LAK on r2SCAN geometries run on amorphous gallium-zinc oxide (2:1 Ga:Zn), Ga atom (bonded to 4 O; 3.02 Å from the defect) at interstitial H (charge -1; as a hydroxyl; nearest metals Ga at 2.4 Å, Zn at 2.4 Å, Ga at 2.7 Å, Ga at 2.9 Å and Ga at 2.9 Å) (remark: such values missed their lab check; a learned potential made the glass; metals trap two of the electrons, and in HSE06 such forms are almost never as stable as charge +1; includes a lasting rearrangement of the glass) finished: quadrupole coupling C_Q of ⁷¹Ga = 10.6 MHz
transition-state theory on optB88-vdW//r2SCAN+rVV10 run on amorphous SiO2 with 4.1 OH per nm², trichloro(cyclopentadienyl)hafnium adsorbed on a full inhibitor layer of bis(dimethylamino)dimethylsilane (bound by SiMe2(NMe2)2 + H* → SiC4H12N* + C2H7N; 2.1 per nm²), 1.45 nm² cell (remark: not checked against measurements; one patch of a glass that a learned potential made; the slab has a lower form; with estimated vibrations) finished: Arrhenius activation energy of molecular desorption (250 °C) = 0.89 eV, log10 of the rate constant of molecular desorption in s⁻¹ (150 °C) = 7.2, log10 of the rate constant of molecular desorption in s⁻¹ (250 °C) = 9.2, log10 of the rate constant of molecular desorption in s⁻¹ (350 °C) = 10.6
DD-PBE0 on r2SCAN+rVV10 geometries run on NdScO3 (space group Pnma) (remark: 4f levels left out) finished: theoretical band gap = 6.4 eV [observed: NdScO3 (Pnma): band gap = 5.52 eV (film, ellipsometry)]
rev-vdW-DF2 run on Si0.5Ge0.5(100)-(2×1), with one H on each dimer atom, band of the Si-H stretch of SiH bonded to two Ge and Si (mixed with the Si-H stretch of SiH bonded to three Ge; 2 modes per cell) at the reacting site before the step Si-H* + Hf(NMe2)4 → Si-Hf(NMe2)3* + HNMe2, 1.2 nm² cell (remark: not checked against measurements; one random arrangement of the alloy) finished: infrared intensity (per cell, field normal to the surface) = 46 km/mol
B2GP-PLYP-D3(BJ)//ωB97X-D3(BJ) run on the gas-phase dissociative ionization e⁻ + WO2(NEtMe)2 → WO(NEtMe)2 + O⁺ + 2 e⁻ (remark: not checked against measurements) finished: thermochemical threshold energy at 0 K = 20.95 eV
r2SCAN+rVV10 run on GaN(0001) (initially 0.75 ML OH + 0.25 ML H₂O filling the Ga top sites) with 2.9 Cl atoms per nm² in place of OH, in-plane supercell area: 1.05 nm2 (remark: the polar slab has an unscreened field; the starting surface has a lower form) finished: shift of the vacuum level from the unmodified surface (against the potential deep in the slab) = 0.42 eV
optB88-vdW//rev-vdW-DF2 run on atomic H coadsorbed with 2.0 preadsorbed CN per nm² on Ru(0001), periodic surface cell of 1.02 square nanometres (remark: the same calculation in rev-vdW-DF2 missed its lab check on clean surfaces) finished: formation energy (against H2(g)) = -0.53 eV, change in adsorption energy from the clean surface (positive if weaker) = 0.03 eV
PBEsol + Landauer transport run on fcc Cu asymmetric Σ75 grain boundary (3 -4 0)/(2 -11 10) (52.2°) with interstitial H, MLIP stability rank 2/151 (rank 1 most stable), solute coverage 1.04 atoms/nm² (remark: the same calculation in r2SCAN missed its lab check on pure metals' clean boundaries) finished: specific resistance added to the clean boundary's = 0.024 fΩ m², specific resistance = 0.219 fΩ m², mean electron reflection probability = 20.4 %, Landauer conductance per area = 0.9310 ×10¹⁵ S/m²